DFT results

According to LDA, orthorhombic FeMnNi5Pt (Pmmm) has a net magnetic moment μ of 1.16 μB per atom.
According to PBE, C14 Mn2Ti (biaxial ε_∥ = -2.4%, (0001) plane) has a net magnetic moment μ of 0.17 μB per atom.
At the PBE level, orthorhombic FeNiPdPt (Pmmm) (+2% strain applied along the [010] axis) shows a net magnetic moment μ of 1.19 μB per atom.
According to PBE, hexagonal Mo3S8V (P-6m2) has a net magnetic moment μ of 0.06 μB per atom.
According to LDA, orthorhombic CoCu2Se4Sn (Fmm2) (+1.5% strain applied along the [001] axis) has a net magnetic moment μ of 0.00 μB per atom.
According to PBE, orthorhombic CoCu3 (Cmmm) (biaxial ε_∥ = -1.5%, (001) plane) has a net magnetic moment μ of 0.33 μB per atom.
At the PBEsol level, a 2D sheet of Cl3V shows a net magnetic moment μ of 0.50 μB per atom.
According to WC, hexagonal BiNi (P6_3/mmc) (in the BiPd lattice) has a net magnetic moment μ of 0.00 μB per atom.
According to HSE06, monoclinic FeMnO5Ti (Cm) has a net magnetic moment μ of 0.00 μB per atom.
At the r2SCAN level, orthorhombic Co2LiO4 (Imma) (remark: not the ground state) shows a net magnetic moment μ of 0.71 μB per atom.
According to PBEsol, Ir2Co5Ni (C2/m) (-1.6% uniaxial strain along [100]) has a net magnetic moment μ of 1.09 μB per atom.
At the PBEsol level, trigonal Ag2Cu3Ni3Pd4 (P3m1) shows a net magnetic moment μ of 0.20 μB per atom.
At the PBE+U level, monoclinic AgF6Na2Ni (P2_1/c) shows a net magnetic moment μ of 0.10 μB per atom.
According to PBEsol, Ba2CuWO6 (Fm-3m) (+1.2% shear strain between [110] and [001]) has a net magnetic moment μ of 0.10 μB per atom.
At the LDA level, cubic FePt (Pm-3m) (remark: not the ground state) shows a net magnetic moment μ of 1.64 μB per atom. In experiments on FePt (P4/mmm), the saturation moment per atom is 1.7 μB (magnetization).
At the PBE level, YCrO3 (R-3c) (-1% biaxial strain in the (0001) plane) shows a net magnetic moment μ of 0.00 μB per atom.
According to HSE06, orthorhombic MgMnSeTe (Pmm2) (remark: not the ground state) has a net magnetic moment μ of 1.25 μB per atom.
At the PBE level, tetragonal Fe9Ni2Pt (P4/mmm) (at p = 5 GPa) shows a net magnetic moment μ of 2.09 μB per atom.
At the WC level, cubic Ni2SbW (Fm-3m) shows a net magnetic moment μ of 0.00 μB per atom.
At the PBE level, rhombohedral BiLa2O6Ti (R3) (at p = 2 GPa) (remark: doubtful: the run may have ended in a false, metastable or unconverged electronic or spin state) shows a net magnetic moment μ of 0.00 μB per atom.
At the PBE level, cubic BiNiY (F-43m) (in the YPdBi lattice) shows a net magnetic moment μ of 0.00 μB per atom.
According to PBE, Ca2ZrFeO6 (Fm-3m) (on the lattice of Ba2ZrFeO6) (remark: doubtful) has a net magnetic moment μ of 0.40 μB per atom.
At the PBE level, orthorhombic B2CoNi3 (Fmm2) shows a net magnetic moment μ of 0.15 μB per atom.
According to r2SCAN, monoclinic Cr6O16SSr4 (C2) has a net magnetic moment μ of 0.00 μB per atom.